{"formula": "Pd8Ge", "sg": "I4/mmm, No. 139", "xc": "r2SCAN meta-GGA", "volume [Å3/atom]": 14.8}
{"formula": "In2Y5O2", "sg": "Imma, No. 74", "xc": "r2SCAN meta-GGA", "λep⟨(ħω)²⟩ [meV²]": 131, "logarithmic average phonon frequency ω_log in r2SCAN, including any spin-orbit correction [meV]": 12.2}
{"formula": "KSbP2S6", "sg": "P21, No. 4", "xc": "r²SCAN+rVV10", "formation energy from the elements [eV/atom]": -0.58}
{"formula": "AlHg2CuS4", "sg": "I-42m, No. 121", "xc": "a fit to the RPA's screening (on r²SCAN's bands)", "inverse range of the dielectric screening [Å⁻¹]": 1.24}
{"formula": "Ruddlesden-Popper strontium orthotitanate", "measured": "band gap 3.52 eV (powder, 295 K, diffuse reflectance)", "xc": "HSE06 hybrid DFT", "computed Eg^dir [eV]": 3.71, "bandgap calculated with spin–orbit coupling (SOC) [eV]": 3.54}
{"formula": "RhAlNa2O4", "sg": "C2/m, No. 12", "xc": "r2SCAN meta-GGA", "incompressibility [GPa]": 142}
{"formula": "La2Rh2Ge", "sg": "C2/c", "xc": "r2SCAN meta-GGA", "volume [Å3/atom]": 21.9}
{"formula": "Li2GeTe3", "sg": "Cmc21, No. 36", "xc": "r²SCAN+rVV10", "ρ [g/cm^3]": 4.31, "energy above the lowest-energy combination of other phases [meV per atom]": 38, "E_coh per atom [eV/atom]": 3.05}
{"formula": "ZnIn2SnP4", "sg": "I-4", "xc": "r²SCANh", "electronic contribution to the dielectric constant": 9.40, "lowest Γ-point optical vibrational wavenumber [1/cm]": 78, "highest optical phonon frequency for q → 0 including the nonanalytic term [1/cm]": 362}
{"formula": "PtGeTe", "sg": "P213", "xc": "Boltzmann equation in r²SCAN", "fractional contribution of intermode tunnelling to κph at T = 300 K from the phonon Boltzmann equation in r2SCAN [%]": 0.46, "r2SCAN Boltzmann-transport lattice thermal conductivity anisotropy (highest/lowest direction) at 300 K": 1.00, "smallest eigenvalue of the κL tensor at 300 K (r2SCAN-BTE) [W m⁻¹ K⁻¹]": 14.55, "mean phonon Γ/ω at 300 K (r2SCAN BTE) [%]": 0.31, "r2SCAN BTE lattice thermal conductivity at 300 K, averaged over x, y and z [W m⁻¹ K⁻¹]": 14.55}
{"formula": "AgLi3", "sg": "Pmmn, No. 59", "xc": "r²SCAN, from the Fermi surface", "mean plasma frequency [eV]": 5.91}
{"formula": "SnMg2SiP4", "sg": "I-4, No. 82", "xc": "Boltzmann equation in r²SCAN", "fractional contribution of intermode tunnelling to κph at T = 300 K from the phonon Boltzmann equation in r2SCAN [%]": 0.52, "κL,max/κL,min (r2SCAN, 300 K)": 1.02, "smallest principal value of the lattice thermal conductivity tensor at 300 K calculated with the r²SCAN functional [W m⁻¹ K⁻¹]": 16.68, "mean relative phonon linewidth at 300 K (r2SCAN) [%]": 0.6, "r2SCAN BTE lattice thermal conductivity at 300 K, averaged over x, y and z [W m⁻¹ K⁻¹]": 16.92}